Computed values

## Li6CoCl8 Suzuki phase, -0.8% biaxial strain in the (111) plane
DFT (LDA) results
volume: 16.1 Å³/atom
expt.: unstrained Li6CoCl8 (Fm-3m): volume = 17.99 Å³/atom (diffraction)

## MgCuPCl (space group Pmm2), -1.5% uniaxial strain along [100]
LAK results
density of states within about 0.2 eV of the Fermi level: 0.203 states/eV per atom
mean Fermi velocity: 5.064 10⁵ m/s